Formula	Symmetry	System	Method	Bulk modulus [GPa]	experiment
Cs3KH4	Pm-3m	-	PET-OMAD-S (machine-learned potential)	13	-
B1 lead(II) selenide	-	P = 2 GPa	PET-OMAD-S (machine-learned potential)	57	PbSe (cubic, Fm-3m) at ambient pressure: bulk modulus 47.7 GPa (from single-crystal elastic constants)
Mg2RhAu	P4/mmm	-	PET-OMAD-S (machine-learned potential)	108	-
TiTaW2	P4mm	-	EAM (force field)	213	-
B20 iron monosilicide	-	P = 8 GPa	GGA-PBEsol	277	FeSi (B20, P213) at ambient pressure: bulk modulus 172 GPa (powder, X-ray diffraction in multianvil apparatus)
rosiaite-type strontium metaantimonate	-	-	GGA-PBEsol	98	-
CaPd2Si2	I4/mmm	-	GGA-PBEsol	117	-
ScAlN2	P3m1	biaxially strained by +2.4% in the (0001) plane	GGA-PBEsol	101	-